{"compound": "rhombohedral Li8HfO6", "space_group": "R-3", "method": "PBE+U", "V/N [Å3/atom]": 9}
{"compound": "InAlNSb", "space_group": "P3m1", "system": "+1% uniaxial strain along [0001]", "method": "GGA-PBE", "cell length a [angstrom]": 3.929, "lattice parameter c [angstrom]": 6.675, "ρ [g/cm^3]": 5.165, "average nearest-neighbor distance [angstrom]": 2.178, "min. N–1NN distance [angstrom]": 1.876, "first-shell N bond distance (max.) [angstrom]": 1.876}
{"compound": "orthorhombic Fe3Ag3Ga2", "space_group": "Pmmm", "system": "+3.38% shear strain between [010] and [001]", "method": "GGA-PBE", "average nearest-neighbor distance [angstrom]": 2.647, "min. Ga–1NN distance [angstrom]": 2.578, "first-shell Ga bond distance (max.) [angstrom]": 2.970}
{"compound": "inverse spinel iron(II,III) oxide", "method": "GGA-PBEsol", "V/N [Å3/atom]": 10, "lab value": "volume = 10.56 Å³/atom (diffraction)"}
{"compound": "trigonal Al3PAs2", "space_group": "P3m1", "method": "revPBE", "polycrystalline transverse sound velocity [km s⁻¹]": 3.692, "Debye temperature from elastic constants [K]": 428.2}
{"compound": "double perovskite BYNO", "method": "GGA-PBEsol", "remark": "without LO-TO splitting", "ω_max(Γ) [cm⁻¹]": 805, "lab value": "highest zone-centre phonon = 806 cm⁻¹ (powder, Raman)"}
{"compound": "tetragonal Li3Pd", "space_group": "I4/mmm", "method": "r²SCAN", "remark": "doubtful", "average band velocity magnitude at EF [10⁵ m/s]": 7.543}
{"compound": "rhombohedral InAlO3", "space_group": "R32", "system": "+1.6% biaxial strain in the (11-20) plane, other dimensions held", "method": "GGA-PBEsol", "E(ε) − E(0) [meV atom⁻¹]": 6.881, "average in-plane normal stress (+ tensile, − compressive) [GPa]": 6.646}